Computed values

Crystal; Space group; Case; Theory; Remark; Result; experiment
C54 TiSi2; -; +0.75% strain applied along the [010] axis; LDA; -; V/N 14 A^3/atom; unstrained TiSi2 (Fddd): volume = 14.14 Å³/atom (diffraction)
alpha-Mg; -; -; PBE; -; density of electronic states g(E) within roughly 0.2 eV on either side of the Fermi level 0.426 states/eV per atom; -
Al2CGe; P6_3/mmc, hexagonal; -; PBEsol; -; lowest Γ-point phonon frequency excluding acoustic modes (imaginary reported as negative) 61.43 cm^-1; -
hcp Re; -; -; LDA+SOC; -; density of electronic states g(E) within roughly 0.2 eV on either side of the Fermi level 0.728 states/eV per atom; -
zinc-blende ZnSe; F-43m; -2.4% uniaxial strain along [001]; GW (G₀W₀@PBEsol); -; calculated smallest direct gap 2.278 eV; unstrained ZnSe (F-43m): band gap = 2.6 eV (0 K)
TaNbMo2; Fm-3m; -; PBEsol; -; bulk resistivity at room temperature 4 μΩ·cm; -
rock salt BaTe; -; under biaxial strain of -1% in the (110) plane; PBEsol; doubtful; electron effective mass 0.35 mₑ; -
MgMoN2; P63/mmc; at 8 GPa; HSE06@PBE; -; calculated smallest direct gap 2.332 eV; -
TaW2CN2; P-6m2, hexagonal; at the lattice parameters of TaNb2CN2; rVV10; -; density of electronic states g(E) within roughly 0.2 eV on either side of the Fermi level 0.354 states/eV per atom; -
NaSbF6; Fm-3m; -; PBEsol; -; lowest Γ-point phonon frequency excluding acoustic modes (imaginary reported as negative) -35.58 cm^-1; -
BN; P-6m2, hexagonal; -4.5% equibiaxial strain in (0001), other strain components zero; rev-vdW-DF2; -; electron effective mass 0.73 mₑ; -
ordered Na0.25Li0.75I; Pm-3m, cubic; -; PBEsol; doubtful; harmonic mean of the directional hole effective masses 0.667 mₑ; -
NbPd3; I4/mmm; on the lattice of NbNi3; PBEsol+SOC; -; "density of electronic states g(E) within roughly 0.2 eV on either side of the Fermi level 0.373 states/eV per atom; Fermi-surface average of vF 5.509 10⁵ m/s"; -
rock-salt TiN; Fm-3m; -; r2SCAN; -; V/N 9 A^3/atom; volume = 9.51 Å³/atom (diffraction)
YLiGe; P6_3mc, hexagonal; -; r2SCAN; -; "crystal density 4.657 g cm⁻³; mean distance to the closest neighbouring atom 2.713 Å; cell length a 4.382 Å; unit-cell parameter c 7.226 Å; average of the 3 shortest interatomic distances from the Li site 2.532 Å"; -
sphalerite-type CdTe; -; under biaxial strain of -2% in the (001) plane; PBEsol; -; V/N 34 A^3/atom; unstrained CdTe (F-43m): volume = 34.01 Å³/atom (diffraction)
BeZnSe2; P-4m2, tetragonal; -; PET-OMAD-S (machine-learned potential); -; compression modulus 69 GPa; -
TiSb2; I4/mcm, tetragonal; under biaxial strain of +1.5% in the (001) plane; PBEsol; -; "cell length a 6.734 Å; unit-cell parameter c 5.644 Å; crystal density 7.561 g cm⁻³; mean distance to the closest neighbouring atom 2.881 Å; minimum distance from Sb to its nearest neighbors 2.910 Å; distance from Sb to its farthest first-shell neighbor 2.918 Å"; unstrained TiSb2 (CuAl2 type (C16), I4/mcm): a = 6.65, c = 5.8 Å
IrRhAg2; P3m1, trigonal; -; PBEsol; -; "crystal density 14.04 g cm⁻³; mean distance to the closest neighbouring atom 2.683 Å; cell length a 2.746 Å; unit-cell parameter c 9.249 Å; mean first-shell distance at the Ag site 2.799 Å"; -
Ta2NbCN2; P3m1, trigonal; -; r2SCAN; -; V/N 11 A^3/atom; -
Sr2ZnN2; I4/mmm, tetragonal; 20 GPa; WC; -; V/N 15 A^3/atom; Sr2ZnN2 (I4/mmm) at ambient pressure: volume = 19.24 Å³/atom (diffraction)
antiperovskite Ca3GeN; -; -; r2SCAN; -; "dimensionless electron–phonon coupling λel-ph 0.429; electron mean free path λ (300 K) 3.792 nm"; -
LaScO3; P-6m2, hexagonal; 3 GPa; PBEsol; -; "cell length a 5.882 Å; unit-cell parameter c 2.977 Å; crystal density 4.316 g cm⁻³; mean distance to the closest neighbouring atom 2.191 Å; minimum distance from La to its nearest neighbors 2.377 Å; distance from La to its farthest first-shell neighbor 2.377 Å"; LaScO3 (perovskite, Pnma) at ambient pressure: density = 5.786 g/cm³ (from unit-cell volume)
VNbCP; R3m, rhombohedral; -; PW91; doubtful: it includes the strain energy of another functional's geometry; formation energy -0.6 eV per atom; -